First-principles data

Sr3HfTi2O9 (#123) by PBEsol => atomic volume 12.5 Å³/atom
elemental rhodium by LDA => atomic volume 13.3 Å³/atom; vs experiment: volume = 13.75 Å³/atom (diffraction)